Relaxed structures from a DFT study of Mn on Sc's site in Sc2O3 (Ia-3)

They can include metastable forms and reference structures, such as a clean host or a free molecule. Learned potentials proposed many of the starting structures, and made any amorphous part.

A periodic cell (MnO96Sc63, charge -1, atomic moments summing to 4.7 μB), relaxed in r2SCAN:
160
Lattice="-9.8336 -9.8336 0 -9.8336 0 -9.8336 0 -9.8336 -9.8336" pbc="T T T"
O -11.272 -11.149 -18.678
O -13.817 -13.358 -18.378
O -16.035 -15.687 -18.271
Sc -12.645 -14.749 -17.21
Sc -11.933 -9.831 -17.226
Sc -14.744 -12.288 -16.857
Sc -9.845 -7.384 -16.869
O -16.036 -13.809 -16.142
O -13.461 -10.769 -16.14
O -8.545 -8.891 -16.142
O -15.687 -18.272 -16.035
O -13.81 -16.143 -16.036
O -10.765 -11.225 -16.024
O -18.271 -16.035 -15.687
O -13.353 -13.46 -15.685
O -11.223 -8.543 -15.67
Sc -12.288 -11.933 -14.752
Sc -9.835 -9.83 -14.753
Sc -7.375 -7.724 -14.755
Sc -12.288 -16.858 -14.745
Sc -14.749 -14.749 -14.749
Sc -17.21 -12.645 -14.748
O -13.358 -18.378 -13.816
O -16.143 -16.036 -13.81
O -11.226 -13.459 -13.811
O -8.437 -11.121 -13.81
O -13.357 -8.544 -13.811
O -10.768 -16.141 -13.461
O -15.685 -13.354 -13.459
O -13.812 -11.227 -13.459
O -8.893 -8.438 -13.46
O -10.772 -6.312 -13.461
O -13.459 -15.687 -13.354
O -18.378 -13.817 -13.358
O -8.544 -13.812 -13.357
O -6.207 -8.895 -13.356
O -11.121 -10.769 -13.348
Sc -14.749 -17.211 -12.644
Sc -9.833 -12.291 -12.645
Sc -11.933 -14.752 -12.288
Sc -16.857 -14.745 -12.288
Sc -12.645 -9.833 -12.29
Sc -7.725 -9.833 -12.293
Sc -2.797 -9.822 -12.283
Sc -11.944 -4.912 -12.292
Sc -9.83 -17.226 -11.933
Sc -14.752 -12.288 -11.933
Sc -4.912 -12.292 -11.944
Sc -9.834 -7.374 -11.941
O -11.149 -18.677 -11.271
O -8.542 -15.671 -11.223
O -13.459 -13.812 -11.227
O -16.023 -10.765 -11.225
O -6.207 -10.774 -11.229
O -11.121 -8.895 -11.226
O -8.546 -5.858 -11.23
O -10.769 -13.349 -11.121
O -18.678 -11.271 -11.149
O -8.896 -11.226 -11.122
O -13.81 -8.437 -11.12
O -3.997 -8.444 -11.124
O -5.855 -6.31 -11.123
O -10.776 -3.525 -11.122
O -11.225 -16.024 -10.766
O -16.14 -13.461 -10.768
O -6.311 -13.461 -10.772
O -13.348 -11.122 -10.769
O -3.525 -11.122 -10.777
O -8.44 -8.546 -10.771
O -11.229 -6.208 -10.775
Sc -7.383 -16.869 -9.844
Sc -9.83 -14.753 -9.835
Sc -12.291 -12.646 -9.832
Sc -17.226 -11.933 -9.831
Sc -7.374 -11.942 -9.834
Sc -14.753 -9.835 -9.83
Sc -9.833 -9.834 -9.833
Sc -4.914 -9.832 -9.837
Sc -12.293 -7.726 -9.833
Sc -2.441 -7.734 -9.836
Sc -7.376 -7.022 -9.834
Sc -9.837 -4.914 -9.832
Sc -4.917 -4.917 -9.834
Sc -12.284 -2.798 -9.822
O -8.438 -13.46 -8.892
O -11.227 -11.122 -8.896
O -16.142 -8.545 -8.89
O -6.319 -8.546 -8.898
O -13.356 -6.207 -8.895
O -3.527 -6.206 -8.899
O -8.442 -3.643 -8.901
O -8.891 -16.142 -8.545
O -13.812 -13.358 -8.544
O -15.67 -11.223 -8.543
O -5.857 -11.23 -8.547
O -10.771 -8.441 -8.545
O -0.989 -8.396 -8.518
O -8.898 -6.319 -8.546
O -11.121 -13.81 -8.437
O -8.546 -10.772 -8.441
O -13.46 -8.893 -8.437
O -3.643 -8.902 -8.441
O -6.208 -5.855 -8.44
O -11.124 -3.996 -8.444
O -8.519 -0.99 -8.397
Sc -9.833 -12.293 -7.725
Sc -14.755 -7.375 -7.723
Sc -4.915 -7.379 -7.733
Sc -9.837 -2.441 -7.734
Sc -7.723 -14.755 -7.375
Sc -16.87 -9.845 -7.384
Sc -11.941 -9.834 -7.374
Sc -7.022 -9.835 -7.376
Sc -7.734 -4.915 -7.379
Sc -2.81 -4.923 -7.379
Sc -9.834 -7.376 -7.022
Sc -4.918 -2.457 -7.022
O -13.46 -10.773 -6.311
O -8.546 -8.898 -6.319
O -11.123 -5.855 -6.31
O -1.289 -5.851 -6.309
O -6.208 -3.981 -6.313
O -8.895 -13.356 -6.206
O -10.774 -11.229 -6.207
O -5.855 -8.441 -6.208
O -3.982 -6.314 -6.208
O -8.899 -3.527 -6.206
O -6.309 -11.124 -5.856
O -11.229 -8.547 -5.857
O -8.44 -6.209 -5.855
O -3.524 -3.631 -5.857
O -6.309 -1.289 -5.851
Sc -12.292 -11.944 -4.912
Sc -9.832 -9.837 -4.914
Sc -4.917 -9.834 -4.917
Sc -7.379 -7.734 -4.915
Sc -2.457 -7.023 -4.919
Sc -9.834 -4.917 -4.917
Sc -4.918 -4.918 -4.918
Sc 0 -4.917 -4.917
Sc -7.379 -2.81 -4.922
Sc -4.917 0 -4.917
O -8.444 -11.125 -3.996
O -6.314 -6.208 -3.982
O -1.396 -3.632 -3.98
O -8.902 -8.442 -3.643
O -5.857 -3.524 -3.631
O -3.98 -1.396 -3.632
O -11.122 -10.776 -3.525
O -6.206 -8.898 -3.527
O -3.631 -5.859 -3.525
Sc -9.822 -12.284 -2.798
Sc -4.923 -7.379 -2.81
Sc -7.022 -4.919 -2.457
Sc -7.734 -9.837 -2.441
O -3.632 -3.981 -1.396
O -5.85 -6.309 -1.289
O -8.395 -8.519 -0.989
Sc -4.917 -4.917 0
Mn 0 -0.001 -0.001

A periodic cell (MnO96Sc63, charge +1, atomic moments summing to 2.9 μB), relaxed in r2SCAN:
160
Lattice="-9.8336 -9.8336 0 -9.8336 0 -9.8336 0 -9.8336 -9.8336" pbc="T T T"
O -11.114 -11.056 -18.865
O -13.803 -13.345 -18.386
O -16.044 -15.69 -18.27
Sc -12.637 -14.741 -17.211
Sc -11.908 -9.85 -17.224
Sc -14.751 -12.291 -16.858
Sc -9.803 -7.382 -16.862
O -13.45 -10.771 -16.157
O -16.041 -13.808 -16.141
O -10.77 -11.231 -16.076
O -8.539 -8.905 -16.134
O -15.69 -18.271 -16.044
O -13.809 -16.142 -16.042
O -18.271 -16.045 -15.69
O -13.359 -13.463 -15.693
O -11.228 -8.55 -15.736
Sc -12.291 -16.858 -14.751
Sc -14.75 -14.751 -14.751
Sc -12.294 -11.944 -14.758
Sc -9.832 -9.839 -14.75
Sc -17.211 -12.637 -14.741
Sc -7.372 -7.728 -14.739
O -13.345 -18.386 -13.803
O -16.142 -16.042 -13.809
O -11.231 -13.467 -13.813
O -8.446 -11.126 -13.812
O -13.353 -8.549 -13.816
O -10.77 -16.158 -13.451
O -15.693 -13.359 -13.463
O -13.813 -11.231 -13.467
O -8.901 -8.445 -13.464
O -10.77 -6.314 -13.467
O -13.463 -15.694 -13.36
O -8.549 -13.817 -13.352
O -11.123 -10.774 -13.371
O -6.201 -8.896 -13.354
O -18.386 -13.804 -13.345
Sc -14.741 -17.211 -12.637
Sc -9.837 -12.296 -12.642
Sc -16.858 -14.752 -12.291
Sc -11.944 -14.759 -12.295
Sc -2.805 -9.864 -12.285
Sc -12.641 -9.837 -12.295
Sc -7.727 -9.835 -12.291
Sc -11.939 -4.929 -12.296
Sc -9.85 -17.224 -11.907
Sc -14.758 -12.294 -11.944
Sc -4.927 -12.295 -11.939
Sc -9.832 -7.377 -11.94
O -8.549 -15.737 -11.228
O -13.467 -13.814 -11.231
O -16.076 -10.771 -11.231
O -6.203 -10.766 -11.222
O -11.122 -8.896 -11.229
O -8.541 -5.856 -11.221
O -11.056 -18.864 -11.113
O -10.774 -13.372 -11.123
O -8.896 -11.229 -11.123
O -18.864 -11.114 -11.056
O -13.812 -8.446 -11.125
O -3.931 -8.439 -11.118
O -5.85 -6.315 -11.118
O -10.763 -3.534 -11.128
O -11.231 -16.076 -10.771
O -16.157 -13.451 -10.77
O -6.313 -13.467 -10.771
O -13.371 -11.123 -10.775
O -3.533 -11.128 -10.764
O -8.437 -8.545 -10.77
O -11.222 -6.204 -10.767
Sc -17.224 -11.908 -9.85
Sc -12.285 -2.806 -9.864
Sc -7.382 -16.861 -9.803
Sc -9.838 -14.75 -9.833
Sc -12.296 -12.642 -9.837
Sc -7.377 -11.94 -9.832
Sc -14.75 -9.833 -9.838
Sc -9.833 -9.834 -9.834
Sc -4.916 -9.835 -9.829
Sc -2.443 -7.759 -9.817
Sc -12.29 -7.727 -9.835
Sc -7.371 -7.025 -9.83
Sc -9.829 -4.917 -9.835
Sc -4.917 -4.917 -9.834
O -8.445 -13.464 -8.9
O -11.23 -11.122 -8.897
O -16.134 -8.539 -8.904
O -6.295 -8.544 -8.893
O -13.354 -6.201 -8.896
O -3.51 -6.216 -8.897
O -8.436 -3.591 -8.896
O -0.802 -8.554 -8.611
O -8.611 -0.804 -8.554
O -8.904 -16.134 -8.539
O -13.816 -13.353 -8.549
O -15.736 -11.229 -8.55
O -5.854 -11.221 -8.542
O -10.77 -8.438 -8.545
O -8.892 -6.295 -8.544
O -11.126 -13.812 -8.446
O -8.545 -10.772 -8.438
O -13.464 -8.901 -8.445
O -3.591 -8.897 -8.436
O -6.2 -5.853 -8.436
O -11.118 -3.931 -8.439
Sc -9.817 -2.443 -7.759
Sc -9.835 -12.291 -7.727
Sc -14.739 -7.372 -7.728
Sc -4.909 -7.373 -7.723
Sc -7.728 -14.739 -7.371
Sc -16.862 -9.804 -7.382
Sc -11.94 -9.832 -7.376
Sc -7.025 -9.831 -7.372
Sc -7.723 -4.909 -7.372
Sc -2.809 -4.916 -7.376
Sc -9.83 -7.371 -7.025
Sc -4.926 -2.456 -7.03
O -13.466 -10.771 -6.313
O -8.544 -8.893 -6.296
O -11.118 -5.851 -6.314
O -1.281 -5.864 -6.322
O -6.204 -3.973 -6.307
O -8.897 -13.353 -6.2
O -10.766 -11.222 -6.203
O -5.854 -8.437 -6.2
O -3.974 -6.308 -6.204
O -8.897 -3.509 -6.216
O -6.314 -11.118 -5.851
O -11.22 -8.542 -5.855
O -8.436 -6.201 -5.854
O -3.525 -3.626 -5.858
O -6.322 -1.282 -5.864
Sc -12.295 -11.939 -4.928
Sc -9.834 -9.829 -4.917
Sc -4.917 -9.834 -4.917
Sc -7.372 -7.723 -4.908
Sc -2.456 -7.03 -4.926
Sc -9.833 -4.917 -4.917
Sc -4.916 -4.917 -4.916
Sc 0 -4.917 -4.917
Sc -7.376 -2.809 -4.916
Sc -4.917 0 -4.917
O -6.308 -6.204 -3.974
O -1.396 -3.623 -3.977
O -8.439 -11.118 -3.931
O -8.896 -8.437 -3.591
O -5.858 -3.526 -3.625
O -3.977 -1.396 -3.623
O -11.127 -10.763 -3.533
O -6.216 -8.897 -3.51
O -3.625 -5.859 -3.526
Sc -9.863 -12.285 -2.805
Sc -4.916 -7.377 -2.809
Sc -7.03 -4.926 -2.456
Sc -7.759 -9.818 -2.443
O -3.623 -3.978 -1.397
O -5.864 -6.322 -1.281
O -8.553 -8.612 -0.802
Sc -4.917 -4.917 0
Mn 0.001 0 0

A periodic cell (MnO48Sc31, charge +1, net moment 3 μB), relaxed in HSE06 with forces of up to 0.12 eV/Å left:
80
Lattice="0 0 -9.8336 0 9.8336 0 9.8336 0 0" pbc="T T T"
Sc 7.384 2.074 -9.82
Sc 2.457 2.81 -9.801
O 8.559 8.609 -9.029
O 3.553 1.3 -8.901
O 6.32 3.621 -8.894
O 1.386 6.248 -8.902
O 9.027 1.272 -8.611
O 5.858 6.323 -8.556
O 1.223 9.026 -8.563
O 0.934 3.553 -8.536
O 8.541 5.906 -8.455
O 3.925 8.452 -8.546
O 6.246 0.933 -8.449
O 3.622 3.975 -8.443
Sc 0.012 7.383 -7.761
Sc 4.936 2.467 -7.727
Sc 2.809 0.036 -7.378
Sc 2.106 4.936 -7.369
Sc 7.027 4.933 -7.38
Sc 7.757 9.817 -7.387
Sc 0.034 2.46 -7.026
Sc 4.899 7.376 -7.031
O 1.299 0.935 -6.283
O 8.551 3.974 -6.324
O 3.619 5.864 -6.299
O 6.21 8.891 -6.325
O 3.974 1.393 -6.212
O 5.863 3.537 -6.215
O 0.94 6.322 -6.214
O 8.899 8.446 -6.25
O 8.453 1.289 -5.91
O 1.392 3.623 -5.86
O 6.296 6.213 -5.866
O 3.51 8.553 -5.862
Sc 4.917 0.001 -4.92
Sc 9.832 -0.001 -4.918
Sc 2.466 2.108 -4.899
Sc 7.375 2.803 -4.936
Sc -0.001 4.917 -4.919
Sc 4.916 4.917 -4.92
Sc 2.456 7.028 -4.903
Sc 7.365 7.727 -4.939
O 6.322 1.279 -3.976
O 3.537 3.621 -3.972
O 8.438 6.21 -3.98
O 1.381 8.543 -3.928
O 0.932 1.388 -3.589
O 8.89 3.51 -3.625
O 3.968 6.296 -3.622
O 5.856 8.441 -3.626
O 8.532 8.898 -3.555
O 3.621 0.942 -3.515
O 6.212 3.97 -3.539
O 1.28 5.86 -3.514
Sc 4.933 2.456 -2.808
Sc 9.796 7.374 -2.813
Sc 2.073 0.017 -2.452
Sc 2.802 4.899 -2.46
Sc 7.727 4.897 -2.47
Sc 7.023 9.798 -2.46
Sc 9.818 2.45 -2.078
Sc 4.897 7.366 -2.11
O 1.288 3.926 -1.382
O 6.209 5.856 -1.396
O 3.584 8.899 -1.391
O 8.608 0.807 -1.275
O 5.905 1.381 -1.291
O 3.973 3.511 -1.283
O 8.898 6.28 -1.302
O 0.807 8.56 -1.228
O 8.445 3.585 -0.937
O 3.51 6.211 -0.945
O 6.279 8.533 -0.937
O 1.27 1.224 -0.808
Mn 9.832 -0.001 -0.002
Sc 4.916 4.917 -0.002
Sc 9.831 4.917 -0.002
Sc 7.375 7.023 -0.038
Sc 2.448 7.758 -0.018
Sc 4.915 9.832 -0.003

A periodic cell (MnO48Sc31, net moment 4 μB), relaxed in HSE06:
80
Lattice="0 0 -9.8336 0 9.8336 0 9.8336 0 0" pbc="T T T"
Sc 7.382 2.096 -9.794
Sc 2.445 2.799 -9.814
O 8.517 8.616 -8.978
O 3.533 1.297 -8.899
O 6.3 3.632 -8.887
O 1.386 6.231 -8.9
O 5.861 6.321 -8.553
O 1.243 8.985 -8.554
O 8.839 1.457 -8.484
O 0.939 3.548 -8.537
O 8.541 5.896 -8.453
O 3.946 8.452 -8.546
O 6.191 0.933 -8.438
O 3.616 3.977 -8.45
Sc 0.008 7.408 -7.768
Sc 4.913 2.465 -7.726
Sc 2.798 0.019 -7.393
Sc 7.746 0.031 -7.382
Sc 2.1 4.929 -7.374
Sc 7.021 4.93 -7.376
Sc 9.825 2.466 -7.017
Sc 4.91 7.386 -7.032
O 1.289 0.94 -6.299
O 8.537 3.989 -6.302
O 3.625 5.86 -6.31
O 6.209 8.898 -6.312
O 3.967 1.388 -6.214
O 5.856 3.533 -6.21
O 0.935 6.322 -6.224
O 8.892 8.456 -6.242
O 1.393 3.634 -5.851
O 6.297 6.214 -5.864
O 3.521 8.547 -5.87
O 8.447 1.294 -5.834
Sc 4.915 0 -4.919
Sc 9.832 0 -4.919
Sc 2.457 2.102 -4.908
Sc 7.374 2.813 -4.913
Sc 4.915 4.916 -4.92
Sc 9.832 4.917 -4.919
Sc 2.457 7.02 -4.925
Sc 7.375 7.732 -4.931
O 6.309 1.286 -3.969
O 3.533 3.619 -3.974
O 8.438 6.2 -3.987
O 1.384 8.539 -4.005
O 0.94 1.377 -3.597
O 8.897 3.511 -3.615
O 3.975 6.3 -3.629
O 5.864 8.444 -3.625
O 3.621 0.935 -3.526
O 6.206 3.974 -3.529
O 1.294 5.844 -3.537
O 8.542 8.893 -3.539
Sc 4.922 2.447 -2.808
Sc 0.007 7.367 -2.822
Sc 2.81 4.903 -2.462
Sc 7.732 4.903 -2.464
Sc 2.085 9.802 -2.457
Sc 7.033 9.814 -2.445
Sc 9.823 2.425 -2.07
Sc 4.917 7.369 -2.111
O 1.29 3.936 -1.386
O 6.215 5.856 -1.389
O 0.991 8.377 -1.354
O 3.639 8.9 -1.4
O 8.588 0.848 -1.284
O 5.884 1.381 -1.292
O 3.97 3.511 -1.285
O 8.892 6.285 -1.301
O 3.531 6.201 -0.951
O 1.315 1.218 -0.861
O 8.445 3.601 -0.938
O 6.298 8.535 -0.94
Mn -0.001 0 -0.003
Sc 4.916 -0.001 -0.002
Sc 4.915 4.917 -0.003
Sc 9.833 4.917 -0.003
Sc 7.385 7.034 -0.024
Sc 2.449 7.737 -0.044

A periodic cell (MnO48Sc31, charge -1, net moment 5 μB), relaxed in HSE06 with forces of up to 0.12 eV/Å left:
80
Lattice="0 0 -9.8336 0 9.8336 0 9.8336 0 0" pbc="T T T"
Sc 7.386 7.031 -9.826
O 3.525 1.291 -8.893
O 6.297 3.624 -8.897
O 1.387 6.194 -8.9
O 8.388 8.507 -8.834
O 8.83 1.442 -8.508
O 0.942 3.525 -8.545
O 5.855 6.299 -8.541
O 3.997 8.447 -8.542
O 6.191 0.934 -8.449
O 3.626 3.976 -8.447
O 8.538 5.836 -8.449
O 1.327 8.83 -8.394
Sc 4.914 2.452 -7.735
Sc 9.829 7.39 -7.739
Sc 7.735 0.003 -7.393
Sc 2.099 4.914 -7.383
Sc 7.021 4.909 -7.383
Sc 2.799 9.822 -7.389
Sc 9.818 2.449 -7.034
Sc 4.921 7.378 -7.024
O 1.289 0.944 -6.31
O 8.536 3.979 -6.3
O 3.625 5.853 -6.309
O 6.207 8.893 -6.302
O 3.975 1.39 -6.208
O 5.854 3.527 -6.209
O 0.937 6.299 -6.212
O 8.896 8.445 -6.196
O 1.389 3.627 -5.859
O 6.306 6.207 -5.858
O 3.535 8.538 -5.859
O 8.447 1.293 -5.836
Sc 0 -0.001 -4.918
Sc 4.916 0 -4.92
Sc 2.451 2.101 -4.921
Sc 7.379 2.812 -4.913
Sc 4.916 4.917 -4.92
Sc 9.833 4.916 -4.919
Sc 2.453 7.021 -4.927
Sc 7.38 7.732 -4.917
O 6.297 1.295 -3.98
O 3.527 3.627 -3.981
O 8.443 6.205 -3.98
O 1.386 8.539 -4.002
O 0.934 1.389 -3.642
O 8.894 3.533 -3.627
O 3.977 6.306 -3.629
O 5.855 8.444 -3.631
O 3.624 0.94 -3.537
O 6.206 3.979 -3.53
O 1.296 5.855 -3.539
O 8.541 8.89 -3.528
Sc 4.911 2.454 -2.814
Sc 0.011 7.385 -2.806
Sc 2.809 4.922 -2.456
Sc 7.732 4.92 -2.455
Sc 7.032 0.011 -2.449
Sc 2.096 9.832 -2.446
Sc 0.002 2.443 -2.099
Sc 4.919 7.381 -2.104
O 8.505 1.002 -1.445
O 1.292 3.998 -1.388
O 6.205 5.856 -1.393
O 3.639 8.897 -1.391
O 5.835 1.386 -1.295
O 3.976 3.535 -1.297
O 8.891 6.307 -1.294
O 1.002 8.39 -1.331
O 1.442 1.326 -1.004
O 8.444 3.64 -0.939
O 3.534 6.208 -0.942
O 6.307 8.542 -0.945
Sc 4.915 -0.001 -0.003
Sc 7.391 2.099 -0.003
Sc 2.445 2.801 -0.014
Sc 4.916 4.917 -0.002
Sc 9.831 4.916 -0.002
Sc 2.442 7.734 -0.001
Mn 9.832 9.833 -0.003

A periodic cell (MnO48Sc31, charge +4), relaxed in HSE06 with forces of up to 0.13 eV/Å left:
80
Lattice="0 0 -9.8336 0 9.8336 0 9.8336 0 0" pbc="T T T"
Mn 0.009 0.023 -9.831
Sc 7.317 2.125 -9.83
Sc 2.506 2.849 -9.769
O 8.603 8.685 -9.158
O 3.552 1.3 -8.909
O 6.322 3.621 -8.901
O 1.377 6.277 -8.894
O 9.166 1.229 -8.697
O 5.854 6.324 -8.563
O 1.147 9.172 -8.604
O 6.282 0.943 -8.456
O 0.922 3.538 -8.539
O 8.539 5.943 -8.457
O 3.882 8.454 -8.544
O 3.619 3.983 -8.438
Sc 4.94 2.486 -7.714
Sc 0.004 7.33 -7.722
Sc 7.027 4.945 -7.365
Sc 2.845 0.065 -7.338
Sc 2.121 4.946 -7.346
Sc 7.708 9.816 -7.332
Sc 0.067 2.501 -6.982
Sc 4.887 7.362 -7.033
O 1.297 0.926 -6.285
O 8.558 3.98 -6.322
O 3.612 5.867 -6.295
O 8.889 8.45 -6.281
O 6.212 8.896 -6.329
O 3.979 1.398 -6.214
O 5.865 3.542 -6.223
O 0.933 6.328 -6.218
O 8.452 1.291 -5.954
O 1.396 3.624 -5.855
O 6.289 6.219 -5.869
O 3.51 8.559 -5.857
Sc 2.486 2.122 -4.892
Sc 7.361 2.803 -4.947
Sc 4.915 4.916 -4.918
Sc 9.83 4.925 -4.918
Sc 2.468 7.029 -4.892
Sc 7.345 7.708 -4.942
Sc 4.915 9.832 -4.92
Sc 9.83 9.83 -4.92
O 6.319 1.273 -3.982
O 3.538 3.613 -3.969
O 8.434 6.214 -3.979
O 1.377 8.539 -3.892
O 0.94 1.376 -3.553
O 8.896 3.51 -3.624
O 3.964 6.293 -3.618
O 5.852 8.436 -3.625
O 8.534 8.906 -3.551
O 3.617 0.934 -3.511
O 6.217 3.964 -3.546
O 1.271 5.855 -3.512
Sc 4.941 2.47 -2.808
Sc 9.768 7.338 -2.835
Sc 2.118 0.002 -2.507
Sc 2.803 4.89 -2.475
Sc 7.706 4.893 -2.488
Sc 6.988 9.765 -2.502
Sc 9.82 2.509 -2.132
Sc 4.89 7.344 -2.127
O 1.292 3.882 -1.383
O 6.209 5.857 -1.401
O 3.555 8.892 -1.382
O 5.946 1.379 -1.296
O 3.98 3.513 -1.276
O 8.902 6.27 -1.302
O 8.701 0.673 -1.234
O 0.681 8.592 -1.146
O 8.451 3.546 -0.946
O 3.504 6.215 -0.941
O 6.285 8.539 -0.931
O 1.239 1.137 -0.673
Sc 7.341 6.996 -0.068
Sc 4.916 4.922 -0.004
Sc 9.83 4.914 -0.002
Sc 2.497 7.712 -0.019
Sc 4.915 9.829 -0.002

A periodic cell (MnO48Sc31, charge +4, net moment 6 μB), relaxed in HSE06 with forces of up to 0.14 eV/Å left:
80
Lattice="0 0 -9.8336 0 9.8336 0 9.8336 0 0" pbc="T T T"
Mn 0.039 0.038 -9.798
Sc 4.905 0.006 -9.804
Sc 7.277 2.194 -9.794
Sc 2.494 2.799 -9.788
Sc 0.031 4.907 -9.83
Sc 4.895 4.917 -9.825
Sc 2.505 7.693 -9.805
O 8.465 8.68 -9.128
O 3.538 1.286 -8.887
O 6.308 3.648 -8.874
O 1.405 6.231 -8.861
O 8.997 1.298 -8.765
O 5.846 6.316 -8.551
O 0.948 3.54 -8.549
O 3.885 8.449 -8.53
O 1.071 8.998 -8.539
O 6.23 0.974 -8.431
O 3.623 3.961 -8.446
O 8.549 5.944 -8.448
Sc 4.914 2.475 -7.691
Sc 0.042 7.278 -7.641
Sc 2.144 4.914 -7.361
Sc 2.799 0.048 -7.34
Sc 7.692 0.03 -7.33
Sc 7.021 4.949 -7.35
Sc 0.047 2.496 -7.037
Sc 4.89 7.37 -7.025
O 1.286 0.949 -6.297
O 8.56 3.988 -6.334
O 3.627 5.864 -6.289
O 8.871 8.454 -6.267
O 6.2 8.905 -6.319
O 3.96 1.389 -6.213
O 5.863 3.547 -6.208
O 0.96 6.308 -6.187
O 8.449 1.306 -5.951
O 1.389 3.623 -5.875
O 6.296 6.232 -5.86
O 3.502 8.561 -5.847
Sc 0.006 0.032 -4.93
Sc 4.916 0.011 -4.94
Sc 2.474 2.145 -4.922
Sc 7.369 2.811 -4.945
Sc 0.01 4.895 -4.919
Sc 4.922 4.923 -4.913
Sc 2.485 7.022 -4.886
Sc 7.338 7.724 -4.948
O 6.316 1.284 -3.988
O 3.546 3.628 -3.972
O 8.44 6.226 -3.99
O 1.387 8.55 -3.892
O 0.974 1.406 -3.605
O 8.904 3.516 -3.636
O 3.974 6.297 -3.603
O 5.845 8.441 -3.609
O 3.647 0.961 -3.528
O 6.231 3.975 -3.539
O 1.284 5.847 -3.52
O 8.543 8.963 -3.519
Sc 9.785 7.33 -2.882
Sc 4.948 2.486 -2.814
Sc 2.194 0.042 -2.557
Sc 2.81 4.891 -2.465
Sc 7.723 4.888 -2.498
Sc 6.952 9.786 -2.505
Sc 0.03 2.505 -2.142
Sc 4.887 7.339 -2.111
O 8.679 0.71 -1.365
O 1.304 3.886 -1.386
O 6.226 5.846 -1.395
O 3.567 8.872 -1.381
O 5.941 1.387 -1.286
O 3.987 3.502 -1.274
O 8.962 6.318 -1.292
O 0.706 8.464 -1.157
O 8.453 3.57 -0.964
O 3.515 6.2 -0.93
O 6.316 8.543 -0.874
O 1.297 1.074 -0.838
Sc 7.329 6.954 -0.05

A periodic cell (MnO48Sc31, charge -2), relaxed in HSE06 with forces of up to 0.11 eV/Å left:
80
Lattice="0 0 -9.8336 0 9.8336 0 9.8336 0 0" pbc="T T T"
Mn 0 0.001 -9.83
Sc 7.396 7.037 -9.83
Sc 2.407 7.765 -9.827
O 3.539 1.298 -8.892
O 6.299 3.619 -8.9
O 1.379 6.2 -8.906
O 8.366 8.494 -8.828
O 6.199 0.93 -8.458
O 8.824 1.468 -8.496
O 0.943 3.539 -8.539
O 8.533 5.825 -8.459
O 5.852 6.301 -8.54
O 4.005 8.457 -8.537
O 3.629 3.98 -8.44
O 1.34 8.824 -8.368
Sc 9.822 7.424 -7.769
Sc 4.925 2.454 -7.74
Sc 7.764 0.011 -7.429
Sc 2.093 4.924 -7.382
Sc 7.02 4.906 -7.392
Sc 2.794 9.83 -7.399
Sc 9.827 2.437 -7.042
Sc 4.924 7.389 -7.023
O 1.296 0.945 -6.295
O 8.537 3.979 -6.301
O 3.626 5.857 -6.31
O 6.212 8.897 -6.305
O 3.98 1.398 -6.205
O 5.857 3.527 -6.208
O 0.935 6.3 -6.216
O 8.903 8.454 -6.205
O 1.396 3.629 -5.854
O 6.306 6.206 -5.861
O 3.532 8.539 -5.856
O 8.459 1.298 -5.828
Sc 4.916 0 -4.921
Sc 2.454 2.095 -4.91
Sc 7.387 2.811 -4.911
Sc 4.916 4.917 -4.921
Sc 9.832 4.917 -4.919
Sc 2.445 7.02 -4.929
Sc 7.379 7.739 -4.929
Sc -0.001 9.832 -4.918
O 6.299 1.294 -3.982
O 3.528 3.628 -3.976
O 8.434 6.203 -3.986
O 1.376 8.533 -4.009
O 0.93 1.38 -3.636
O 8.895 3.532 -3.623
O 3.975 6.305 -3.629
O 5.85 8.436 -3.634
O 3.62 0.936 -3.535
O 6.205 3.976 -3.529
O 1.293 5.854 -3.537
O 8.534 8.888 -3.542
Sc 4.908 2.443 -2.814
Sc 0.003 7.396 -2.798
Sc 7.739 4.91 -2.457
Sc 7.038 0.004 -2.439
Sc 2.807 4.925 -2.447
Sc 2.066 9.823 -2.412
Sc 0.008 2.407 -2.07
Sc 4.908 7.381 -2.097
O 8.492 1.006 -1.468
O 1.296 4.007 -1.378
O 6.202 5.852 -1.4
O 3.63 8.902 -1.383
O 5.826 1.375 -1.3
O 3.979 3.535 -1.298
O 8.888 6.295 -1.3
O 1.006 8.367 -1.342
O 1.466 1.339 -1.011
O 8.452 3.633 -0.935
O 3.532 6.212 -0.94
O 6.294 8.535 -0.946
Sc 7.426 2.069 -0.012
Sc 2.434 2.793 -0.008
Sc 4.916 4.917 -0.001
Sc 9.831 4.917 -0.001
Sc 4.915 9.831 -0.003
